Simulation summary

Formula, Symmetry, System, observed, Theory, Remark, Atomic volume [Å³ per atom]
D022 VNi₃, "I4/mmm, tetragonal", -, volume = 11.14 Å³/atom (diffraction), r2SCAN+rVV10, -, 11
trigonal Ti₂PtSSe₅, "P3m1, trigonal", pressurized to 4 GPa, -, rVV10, -, 20
tetragonal Ni₅SiP, "P4/mmm, tetragonal", -, -, PET-OMat-S (machine-learned potential), -, 11
orthorhombic Ba₂Cu₃P, "Pmm2, orthorhombic", -, -, DFT (PBEsol), -, 23
tetragonal Al₃P₂As, "I4̄m2, tetragonal", -, -, DFT (PBEsol), -, 21
tetragonal LiRbNa₂S₂, "P4mm, tetragonal", -, -, WC, -, 25
monoclinic Fe₂GaB₂, "P2/m, monoclinic", -, -, SevenNet-l3i5 (machine-learned potential), -, 10
Hf2TaC3, I4/mmm, -, -, DFT (r2SCAN), -, 12
tetragonal Sr₂RuN₂, "I4/mmm, tetragonal", -, -, MS-B86bl, -, 20
rhombohedral double perovskite Ba₂BiSbO₆, -, -, volume = 15.66 Å³/atom (diffraction), MACE-MPA-0 (machine-learned potential), -, 16
cubic TaMn₄Ru, "F4̄3m, cubic", under biaxial strain of +2% in the (111) plane, -, DFT (PBEsol), -, 12
beta-WB, "Cmcm, orthorhombic", uniaxially strained by +2.4% along [010], unstrained WB (I41/amd): volume = 10.27 Å³/atom (diffraction), HISS, -, 10
rhombohedral Ga₂Y₃N₅, "R3m, rhombohedral", -, -, rMS-RPBEl, -, 16
LaAuGa6, P4/mmm, -, -, r2SCAN+SOC, -, 20
rock-salt SnSe, -, uniaxially strained by +1.2% along [110], unstrained SnSe (Fm-3m): volume = 27.27 Å³/atom (diffraction), DFT (r2SCAN), -, 27
delta-GaSe, P63mc, +1% uniaxial strain along [11-20], unstrained GaSe (P63mc): volume = 24.41 Å³/atom (diffraction), rVV10, -, 26
orthorhombic FePt₅, "Cmmm, orthorhombic", -, -, DFT (r2SCAN), -, 15
rhombohedral B₂PSb, "R3m, rhombohedral", uniaxially strained by +2% along [112̄0], -, DFT (r2SCAN), -, 15
rhombohedral ordered W₀.₅Mo₀.₅O₂, "R3m, rhombohedral", -, -, DFT (LDA), -, 11
NaRa2O6Br, Fm-3m, -0.5% biaxial strain in the (001) plane, -, PET-MAD-S 1.6+D3(BJ) (machine-learned potential), -, 14
Au2H2SeS, Cm, -, -, PET-OMat-S+D3(BJ) (machine-learned potential), doubtful: it relaxed to a cell whose proportions differ from the given one's by over 8%, 19
TaSi2C3, P3m1, -, -, AM05, -, 12
Mg2Sc2Ni, I4/mmm, -1% biaxial strain in the (001) plane, -, DFT (r2SCAN), -, 20
orthorhombic Ti₂Mo₂CN, "Imm2, orthorhombic", -, -, SG4, -, 12
CdPt5P, P4/mmm, -, -, vdW-DF-C09, -, 16
post-perovskite CaSnO₃, -, uniaxially strained by +2% along [100], unstrained CaSnO3 (Pm-3m): volume = 10.97 Å³/atom (diffraction), rigid-ion Morse (force field), -, 12
tetragonal Au₂In, "I4/mmm, tetragonal", -, -, AM05, -, 19
tetragonal NaMg₄PAs₂, "P4/mmm, tetragonal", -, -, DFT (PBEsol), -, 23
hexagonal ordered Ge₀.₅Si₀.₅C, "P6̄m2, hexagonal", -, -, r2SCAN+rVV10, -, 15
Cs2HgSe, Fm-3m, -, -, DFT (r2SCAN), -, 40
Ac2Lu2Te5S, Cm, -0.8% biaxial strain in the (010) plane, -, DFT (r2SCAN), -, 33
tetragonal LiBr, "P4₂/mnm, tetragonal", -, LiBr (Fm-3m): volume = 20.81 Å³/atom (diffraction), PET-MAD-S 1.6 (machine-learned potential), -, 26